Calculated properties

Ni4N (nickel nitride) (space group Pm-3m), (001)-plane biaxial strain: +2.4%, cell clamped out of plane
functional: DFT-LDA
total magnetic moment per atom: 0.32 μB/atom

Cd4SnTe5 (space group Immm)
functional: r²SCAN
E_f: -0.39 eV atom⁻¹

Ba6Sr2MgCa3 (space group Imm2), -0.75% uniaxial strain along [100]
functional: r²SCAN
energy relative to the unstrained structure: 0.166 meV/atom
σ_uniaxial (tensile > 0): -0.118 GPa

ordered Ga0.75Al0.25As0.75Sb0.25 (space group Amm2)
functional: GGA-PBEsol
remark: doubtful: the gap is so narrow that the bands may be inverted
effective mass of electrons: 0.04 m_0

LaZrPt2Ge2 (space group P-3m1)
functional: SevenNet-l3i5 (machine-learned potential)
E_f: -1.04 eV atom⁻¹

SnCu intermetallic (space group P6/mmm)
functional: GGA-PBEsol
calculated bandgap: 0.00 eV

Ca2SrNAs (space group P4/mmm), fixed SrCa2NSb cell
functional: PET-OMAD-S+D3(BJ) (machine-learned potential)
remark: without LO-TO splitting
highest Γ-point phonon frequency: 343 1/cm

RuRh3 intermetallic (space group Pmmm)
functional: GGA-PBEsol
remark: without LO-TO splitting
highest Γ-point phonon frequency: 234 1/cm

HfV2Rh9 intermetallic (space group P-3m1), (0001)-plane biaxial strain: +1.6%
functional: r2SCAN+SOC
calculated bandgap: 0.00 eV

Lu2C3N6 (space group C2/m)
functional: SevenNet-0 (machine-learned potential)
volume: 12.2 Å³/atom
experimental value: Lu2C3N6 (R32): volume 15.16 Å³/atom (293 K, diffraction)

RuRhPtAl3 intermetallic (space group Amm2), (001)-plane biaxial strain: +1.5%
functional: HSE12
calculated bandgap: 0.00 eV

Zn2Hf2BiSb (zinc hafnium bismuth antimonide) (space group Imma)
functional: HISS
volume: 21.6 Å³/atom

RuSi2 (ruthenium silicide) (space group Fm-3m)
functional: HSE
density of states within about 0.2 eV of the Fermi energy: 0.624 states/eV per atom
average band velocity magnitude at E_F: 6.571 10⁵ m/s

Ta2O5 (tantalum oxide) (space group C2/m), (100)-plane biaxial strain: -2%
functional: r2SCAN+D3(BJ)-ATM+SOC
energy relative to the unstrained structure: 7.075 meV/atom
average in-plane stress (σ_xx + σ_yy)/2 (tensile > 0): -3.404 GPa

L12 Pt3Sn (space group Pm-3m), -1% biaxial strain in the (001) plane
functional: PET-OMat-S (machine-learned potential)
volume: 16.6 Å³/atom
experimental value: unstrained Pt3Sn (Pm-3m): volume 16.00 Å³/atom (diffraction)

Al2Ga2P2AsSb (space group Pmm2)
functional: HSE
calculated E_g^dir: 1.300 eV